{"compound": "ScGe2SbTe5", "space_group": "P3m1", "method": "r²SCAN+rVV10", "remark": "doubtful: it includes the strain energy of another functional's geometry", "E_form [eV atom⁻¹]": -0.44}
{"compound": "B2 RuHf", "method": "DFT (PBE)", "E_form [eV atom⁻¹]": -0.79, "measured": "formation enthalpy = -183.6 kJ/mol (calorimetry)"}
{"compound": "Al4ZnNiMn2", "space_group": "Pmmm", "method": "SevenNet-0 (machine-learned potential)", "E_form [eV atom⁻¹]": -0.29}
{"compound": "Cr2Mo5WN8", "space_group": "Cm", "method": "MACE-MPA-0 (machine-learned potential)", "remark": "doubtful", "E_form [eV atom⁻¹]": -0.38}
{"compound": "NbZrHfTe6", "space_group": "P3m1", "method": "PBE+D3(BJ)", "E_form [eV atom⁻¹]": -0.69}
{"compound": "Hg3Ca3As2P", "space_group": "P-6", "method": "PET-OMat-S (machine-learned potential)", "E_form [eV atom⁻¹]": -0.60}
{"compound": "manganese(II) telluride", "space_group": "P63/mmc", "method": "SevenNet-0 (machine-learned potential)", "remark": "doubtful: it relaxed to a cell whose proportions differ from the given one's by over 8%", "E_form [eV atom⁻¹]": -0.13, "measured": "formation enthalpy = -111.3 kJ/mol (NiAs type)"}
{"compound": "NaKH4N2", "space_group": "Pm", "method": "PET-OMat-S (machine-learned potential)", "E_form [eV atom⁻¹]": -0.38}